DFT results

ScVO4 (scandium vanadate) in P2/c, monoclinic by DFT-LDA => volume 9.7 A^3/atom; vs measured: ScVO4 (I41/amd): volume = 11.72 Å³/atom (diffraction)
Nb2Mo3 in R-3m by DFT (PBEsol) => volume 16.1 A^3/atom
Al2Si2O7 in C2/m, monoclinic by r2SCAN meta-GGA => me* 0.42 m_0
Cs4Mg2Cd2As3P in Fmm2 by HSE06 hybrid DFT => volume 31.4 A^3/atom
Ta2NbRu6Pt3 in C2/m, at 2 GPa by SevenNet-0 (machine-learned potential) => lowest Γ-point phonon frequency excluding acoustic modes (imaginary reported as negative) 55.66 1/cm
Au2SnSb in R-3m, rhombohedral by r2SCAN+rVV10 => volume 22.7 A^3/atom
PdPtNi2 in P4/mmm, tetragonal by HSE06 hybrid DFT => density of states N(E) averaged over approximately EF ± 0.2 eV 0.350 states/eV per atom, spin polarization near the Fermi level -42.87 %, G_VRH 54.25 GPa, polycrystalline Young's modulus (Hill) 147.5 GPa, C11 190.1 GPa, C12 175.4 GPa
V in Im-3m by HISS => density of states N(E) averaged over approximately EF ± 0.4 eV 1.241 states/eV per atom
Ge3Si2C in P3m1, trigonal, +0.5% biaxial strain in the (10-10) plane by GFN1-xTB (tight binding) => lowest Γ-point phonon frequency excluding acoustic modes (imaginary reported as negative) 56.71 1/cm
Ca4Bi6O13 in Amm2, at 20 GPa by DFT (PBEsol) => lowest Γ-point phonon frequency excluding acoustic modes (imaginary reported as negative) 57.48 1/cm
YSc6GaN8 in Cmmm by evGW0@r2SCAN => calculated min. direct gap 1.270 eV
3R graphite (carbon) by GFN1-xTB (tight binding) => volume 8.6 A^3/atom; vs measured: volume = 8.74 Å³/atom (diffraction)
Ba2Sr2CuPdO4Se2 in I-4m2 by MACE-MPA-0 (machine-learned potential) => bulk elastic modulus 54 GPa
Cs4RbCuO2Te in P4/mmm, tetragonal by SevenNet-0 (machine-learned potential) => volume 37.7 A^3/atom
InAlSb2 in P-4m2 by LAK => volume 34.0 A^3/atom
Tl2PbI4 in C2/m, monoclinic by HSE06 hybrid DFT => formation enthalpy -0.80 eV/atom
TaPt6Si4 in P-6m2, hexagonal by PET-OMat-S (machine-learned potential) => volume 15.4 A^3/atom
Ag2In2S3Se in C2 by r2SCAN meta-GGA => hole eff. mass (directional harmonic avg.) 0.308 m_0
FrBaF3 in Pm-3m by HSE06+BSE => real part of the complex refractive index at 589 nm with excitonic effects 1.562
LaCo3Pd2 in Cmmm, orthorhombic, -1% uniaxial strain along [010] by MACE-MPA-0 (machine-learned potential) => total energy per atom referenced to zero strain 0.620 meV per atom, uniaxial stress (+ tensile, − compressive) -1.198 GPa
SnSi2Ge2 in Cm, monoclinic, at 1 GPa by rev-vdW-DF2 (remark: doubtful: the k-points may have missed a band edge, or a crossing of bands) => calculated E_gap 0.23 eV
Sr3Sc2Cu2O5Se2 in I4/mmm, tetragonal by mBEEF => calculated E_gap 2.09 eV; vs measured: band gap = 2.9 eV
SrO2 (strontium peroxide) in C2/c, monoclinic, at 2.5 GPa by DFT (PBEsol) (remark: without LO-TO splitting) => maximum zone-center phonon frequency (no LO-TO splitting) 904 1/cm; vs measured: SrO2 (I4/mmm) at ambient pressure: highest zone-centre phonon = 865 cm⁻¹ (powder, Raman)
TiPdAl in P63/mmc, -1% biaxial strain in the (0001) plane by DFT (PBEsol) => volume 14.8 A^3/atom
NiAlGe in F-43m, cubic by DFT (PBEsol) => lowest Γ-point phonon frequency excluding acoustic modes (imaginary reported as negative) 213.1 1/cm
Mg2GaBiO6 in R3, rhombohedral by rSCAN => calculated min. direct gap 1.901 eV
Ge3N4 (germanium(IV) nitride) in P31c, trigonal by GAM => mean high-frequency relative permittivity 4.862, long-wavelength index of refraction (isotropic average) 2.205, ne − no -0.009; vs measured: Ge3N4 (Fd-3m): refractive index = 2.4 (Brillouin scattering combined with laser ultrasonics)
K2Ag2ThS4 in C2/m, monoclinic, +1.6% uniaxial strain along [100] by optB88-vdW => calculated E_gap 1.48 eV
MgBi4O8 in P-1 by DFT (PBEsol) (remark: doubtful) => ε(0) 36.6
Ti2MoAu in Fm-3m by HSE06 hybrid DFT (remark: without LO-TO splitting) => maximum zone-center phonon frequency (no LO-TO splitting) 241 1/cm
Y2ScGaN in P4/mmm by DFT (PBEsol) => bulk resistivity at room temperature 30.6 micro-ohm cm
CdGaBiSe in R3m by PET-OMat-S (machine-learned potential) => bulk elastic modulus 37 GPa